crystal	case	method	lowest optical-branch frequency at the BZ center (negative for an imaginary mode) [cm⁻¹]	EPC constant λ	electronic mean free path at room temperature [nm]	expt.
Heusler SnPd₂Lu	sheared by +1.5% between the [001] and [110] axes	r2SCAN	70.10	0.853	4.172	unstrained SnPd2Lu (Fm-3m): electron–phonon coupling constant 0.58 (polycrystal, by McMillan's formula, inverted McMillan formula from Tc and the Debye temperature)